Simulation summary

r2SCAN+rVV10 gives Sb4O5Br2 (space group P2_1/c) a theoretical band gap of 2.58 eV. When Sb4O5Br2 (P21/c) is measured, the band gap is 3.4 eV (powder, UV-vis absorption edge).